Computed values

At the HSE06@PBE level, a sheet of α-SnSe [Pnma] (1 layer) (remark: doubtful: the k-points may have missed a band edge, or a crossing of bands) shows an EA of 3.1 eV. Experimentally, SnSe (orthorhombic (GeS-type, Pnma)) has an electron affinity of 4.03 eV ((100) face, photoemission plus optical absorption). At the MACE-MPA-0 (machine-learned potential) level, the (010) surface of SnGe2SeTe2 [Cm] (6.3 Å thick) shows a surface energy γ of 0.3 J m⁻². According to DFT-PBE, CaWO4 [I41/a] has a cell volume per atom of 14 Å³/atom. When it is measured, the volume is 13.03 Å³/atom (diffraction). At the DFT-PBE level, the (110) surface of Ti2HfN2O [I4mm] (6.5 Å thick) shows a vacuum work function of 2.3 eV.